When a freestanding sheet of Zn2NBr is calculated with HSE06@PBE, the calculated band gap is 1.8 eV.
Measurements on ZrN (Fm-3m) find a bulk modulus of 248 GPa. When B1 zirconium mononitride is calculated with DFT-PBEsol, the bulk modulus is 266 GPa.
When GdRuGe (space group Pnma) is calculated with PBE+U, the volume is 19 Å³/atom.
We ran LAK on BaZnAsF (space group P4/nmm) (on the lattice of BaZnPF) and found that its mean electron effective mass is 0.24 m_e.
When LaIrSi3 (I4mm) is measured, the volume is 17.99 Å³/atom (diffraction). When LaIrSi3 (space group I4mm) is calculated with optB88-vdW, the volume is 19 Å³/atom.
As measured, Si0.5Ge0.5 (alloy, amorphous) has an optical gap of 1.43 eV (film, hydrogenated a-Si,Ge:H, about 50 at.% Ge, magnetron sputtered, Tauc plot). When wurtzite SiGe (space group P63mc) is calculated with DFT-r2SCAN, the calculated band gap is 0.7 eV.
When ZrTaNb4N6 (space group C2/m) (at 7.5 GPa) is calculated with DFT-r2SCAN, the volume is 11 Å³/atom.
We ran GFN1-xTB (tight binding) on hexagonal close-packed iridium (remark: without LO-TO splitting) and found that its highest zone-center phonon frequency is 108 cm-1.
We ran DFT-PBE on BaFe2ZrO6 (space group R3) and found that its volume is 13 Å³/atom.
When a freestanding sheet of ScSbSTe2 is calculated with HSEsol (remark: doubtful: the step to a band edge, which was taken from another method's bands, may not hold here), the calculated band gap is 0.7 eV.
When K2Br3 (space group R-3c) (at 2 GPa) is calculated with DFT-PBEsol, the change in volume is -13.60 %.
When Mo4IrPt3 (space group Pmm2) (-1.5% biaxial strain in the (001) plane) is calculated with PW91, the calculated band gap is 0.0 eV.
When Ga2TeSe (space group P3m1) (+0.8% biaxial strain in the (0001) plane) is calculated with MACE-MPA-0+D3(BJ) (machine-learned potential), the lowest optical phonon at the zone centre (negative if imaginary) is 23.77 cm⁻¹.
We ran DFT-PBE on Ti3MoSi4 (space group Pm) and found that its formation energy is -0.6 eV/atom.
When AlVO4 (space group P-421m) is calculated with DFT-PBEsol, the volume is 10 Å³/atom.
We ran WC on GaSnN2 (space group R-3m) (at 7.5 GPa) and found that its calculated band gap is 0.0 eV.
We ran DFT-PBEsol on MgCdSe2 (space group R3m) and found that its formation energy is -0.9 eV/atom.
We ran vdW-DF-C09 on AuAlTeSe (space group Pmm2) (at 4 GPa) and found that its volume is 22 Å³/atom.
When cubic barium tin oxide (space group Pm-3m) (+1% uniaxial strain along [001]) is calculated with DFT-r2SCAN (remark: doubtful), the hole mass (harmonic mean over directions) is 1.037 m_e.
When PbO (lead monoxide) (space group Pmn21) is calculated with DFT (LDA), the hole mass (harmonic mean over directions) is 2.169 m_e.
When Pb2ScBiO6 (space group P4/mmm) (at 6 GPa) is calculated with PBE0, the calculated smallest direct gap is 1.753 eV.
When TiTa2NbC4 (space group P2/m) (+1.5% biaxial strain in the (001) plane) is calculated with RPBE, the density of states within about 0.2 eV of the Fermi level is 0.353 states/eV per atom.
We ran DFT-r2SCAN on Ta6NbC7 (space group Immm) (+1% biaxial strain in the (010) plane) and found that its density of states within about 0.4 eV of the Fermi level is 0.315 states/eV per atom, its energy relative to the unstrained cell is 5.802 meV/atom and its mean in-plane stress, positive in tension is 8.046 GPa.
When NbWO4 (space group Cmmm) is calculated with AM05, the volume is 11 Å³/atom.
When Al3B5N8 (space group Imm2) (at 3 GPa) is calculated with rev-vdW-DF2, the lattice constant a is 2.693 Å, the lattice constant b is 23.30 Å, the lattice constant c is 4.841 Å, the density is 2.701 g/cm³, the mean distance to the nearest neighbour is 1.520 Å and the shortest distance from N to its first shell of neighbours is 1.367 Å.
When K2PtH4 (space group I4/mmm) is calculated with MACE-MPA-0 (machine-learned potential), the shear modulus (Hill average) is 9.16 GPa, the Young's modulus (Hill average) is 23.92 GPa, the elastic constant C11 is 30.48 GPa, the elastic constant C12 is 16.81 GPa, the elastic constant C13 is 13.26 GPa and the elastic constant C33 is 36.88 GPa.
We ran DFT-PBEsol on Sr2ZrHfO6 (space group Amm2) (started as Cm) and found that its energy relative to the Amm2 structure is 0.00 meV/atom.
We ran DFT-PBEsol on RbAgO (space group I4/mmm) (remark: doubtful) and found that its hole mass (harmonic mean over directions) is 3.587 m_e.
When a freestanding sheet of Mo2SeS3 (-0.8% biaxial strain in its plane) is calculated with Stillinger-Weber (force field) (remark: without LO-TO splitting), the highest zone-center phonon frequency is 498 cm-1.
When Hf3VS8 (space group P2/m) (-2% uniaxial strain along [010]) is calculated with DFT-PBE, the density of states within about 0.4 eV of the Fermi level is 0.266 states/eV per atom, the spin polarisation near the Fermi level is 76.59 % and the largest spin moment on one atom is 1.323 μB.
When Sc3In2N5 (space group R-3m) (+2% uniaxial strain along [0001]) is calculated with DFT-PBEsol, the mean transverse strain is -0.374 %.
When a freestanding sheet of CdNi2Br6 (+2% uniaxial strain in its plane, at right angles to a shortest lattice vector) is calculated with DFT-PBEsol, the ionization energy is 6.0 eV.